Simulation summary

With vdW-DF3-opt2, we obtain for the zinc cadmium selenide ZnCdSe2 (No. 65) a highest zone-centre vibration of the computed cell of 217.8 cm⁻¹ and an energy of mixing from CdSe and ZnSe in the P42/mnm structure of 8.618 meV/atom.
With MACE-MPA-0 (machine-learned potential), we obtain for the zirconium nickel boride ZrNi2B2 (No. 139) a highest zone-centre vibration of the computed cell of 474.6 cm⁻¹.
Calculations on IrPS (No. 198) with DFT-r2SCAN yield a highest zone-centre vibration of the computed cell of 473.3 cm⁻¹.
With PET-OMAD-S (machine-learned potential), we obtain for CuTi2SbP2 (No. 25) a highest zone-centre vibration of the computed cell of 334.9 cm⁻¹ and an energy of mixing from CuTi2Sb3 and CuTi2P3 in the P-4m2 structure of 78.95 meV/atom.
With DFT-PBEsol, we obtain for Ca2VO3 (Immm) (+1.6% uniaxial strain along [010]) a highest zone-centre vibration of the computed cell of 488.3 cm⁻¹, a largest spin moment on one atom of 2.109 μB, an energy relative to the unstrained cell of 2.459 meV/atom and a uniaxial stress, positive in tension of 4.035 GPa.
Calculations on Gd3GaO (P-4m2) (on the lattice of Gd3AlO) with DFT-PBEsol yield a highest zone-centre vibration of the computed cell of 414.7 cm⁻¹ and a largest spin moment on one atom of 6.908 μB.
Calculations on Pb2CdO2Cl2 (No. 12) with rVV10 yield a highest zone-centre vibration of the computed cell of 462.5 cm⁻¹.
Calculations on Rb2AcYS4 (P2/m) with DFT-r2SCAN yield a highest zone-centre vibration of the computed cell of 265.4 cm⁻¹.
Calculations on α-TiBr3 with r²SCAN+D3(BJ) yield a highest zone-centre vibration of the computed cell of 287.4 cm⁻¹ and a largest spin moment on one atom of 0.911 μB.
Calculations on Te4As3PCl4 (No. 156) with rVV10 yield a highest zone-centre vibration of the computed cell of 273.4 cm⁻¹ and an energy of mixing from TeAsCl and TePCl in the P3m1 structure of -1.861 meV/atom.
Calculations on Sc2Te3 (C2/c) with PET-OMAD-S (machine-learned potential) yield a highest zone-centre vibration of the computed cell of 249.6 cm⁻¹.
Calculations on the Ta-Ti-Ni-Al compound TaTi2Ni6Al3 (No. 71) with EAM (force field) yield a highest zone-centre vibration of the computed cell of 305.5 cm⁻¹ and an energy of mixing from TiNi2Al and TaNi2Al in the Fm-3m structure of -17.51 meV/atom.
With DFT-HSE06, we obtain for the lanthanum scandium sulfide La3ScS (No. 221) a highest zone-centre vibration of the computed cell of 330.1 cm⁻¹.
Calculations on In2Ga3AlNP5 (No. 8) with GFN1-xTB (tight binding) yield a highest zone-centre vibration of the computed cell of 429.3 cm⁻¹.
Calculations on rock-salt CaO (Fm-3m) with r²SCAN+rVV10 yield a highest zone-centre vibration of the computed cell of 399.7 cm⁻¹.
With DFT-PBEsol, we obtain for cubic BaTiO3 a highest zone-centre vibration of the computed cell of 745.6 cm⁻¹.
With DFT-r2SCAN, we obtain for the W-Al-Ga compound W8AlGa3 (No. 71) a highest zone-centre vibration of the computed cell of 337.3 cm⁻¹ and an energy of mixing from W2Al and W2Ga in the I4/mmm structure of -0.161 meV/atom.
With DFT-HSE06, we obtain for Rb4Au2HCl (P2/m) a highest zone-centre vibration of the computed cell of 426.2 cm⁻¹.
With DFT-PBEsol, we obtain for BeCd3Se4 (P-43m) a highest zone-centre vibration of the computed cell of 431.7 cm⁻¹.
Experiment gives Sr2MnWO6 (P21/c) an ordered moment of 4.54 μB (for Mn, 2.4 K, neutron powder diffraction). Calculations on cubic double perovskite Sr2MnWO6 with DFT-HSE06 yield a highest zone-centre vibration of the computed cell of 883.6 cm⁻¹ and a largest spin moment on one atom of 4.359 μB.
With DFT-r2SCAN, we obtain for Cs2KInBrCl3 (No. 6) a highest zone-centre vibration of the computed cell of 135.9 cm⁻¹ and an energy of mixing from Cs2KInBr4 and Cs2KInCl4 in the P2/m structure of 3.095 meV/atom.
With DFT-HSE06, we obtain for the magnesium nickel oxide Mg2NiO3 (No. 71) (uniaxial [100] strain of -1.5%, laterally clamped) a highest zone-centre vibration of the computed cell of 590.9 cm⁻¹, a largest spin moment on one atom of 1.714 μB, an energy relative to the unstrained cell of 2.365 meV/atom and a uniaxial stress, positive in tension of -5.590 GPa.
Calculations on the Zr-Co-In compound ZrCo2In (No. 71) with PET-OMat-S (machine-learned potential) yield a highest zone-centre vibration of the computed cell of 217.7 cm⁻¹.
With PET-MAD-S 1.6 (machine-learned potential), we obtain for CuGaSeS (No. 24) a highest zone-centre vibration of the computed cell of 323.1 cm⁻¹.
Calculations on MgCd3SeTe3 (C2) (on the lattice of MgMn3SeTe3) with DFT-PBEsol yield a highest zone-centre vibration of the computed cell of 328.9 cm⁻¹.
With DFT-r2SCAN, we obtain for Cs3H2I (No. 164) a highest zone-centre vibration of the computed cell of 619.2 cm⁻¹.
With PET-MAD-S 1.6+D3(BJ) (machine-learned potential), we obtain for K4InI4Br (Cm) a highest zone-centre vibration of the computed cell of 127.3 cm⁻¹ and an energy of mixing from K4InBr5 and K4InI5 in the I4/m structure of 4.501 meV/atom.
With DFT-r2SCAN, we obtain for Ag2Sc2SSe3 (No. 5) a highest zone-centre vibration of the computed cell of 342.8 cm⁻¹.
Calculations on BaSr2Pb3Se4S2 (No. 5) with DFT-HSE06 yield a highest zone-centre vibration of the computed cell of 203.7 cm⁻¹ and an energy of mixing from BaSr2Pb3S6 and BaSr2Pb3Se6 in the C2/m structure of 7.156 meV/atom.
Calculations on CSbO3 (No. 166) with DFT (LDA) yield a highest zone-centre vibration of the computed cell of 1518 cm⁻¹.
Calculations on RbScZnBrCl5 (No. 1) with DFT-PBEsol yield a highest zone-centre vibration of the computed cell of 316.7 cm⁻¹ and an energy of mixing from RbScZnBr6 and RbScZnCl6 in the P312 structure of -0.281 meV/atom.
With r²SCAN+rVV10, we obtain for SnSe (P21/m) a highest zone-centre vibration of the computed cell of 164.5 cm⁻¹.